How well do first-principles methods describe NaNd2OsO6 (P21/c)?

Volume: calculated: r²SCAN+rVV10 12.87 Å³/atom; r2SCAN 13.03 Å³/atom | lab: 12.94 Å³/atom (294 K, diffraction)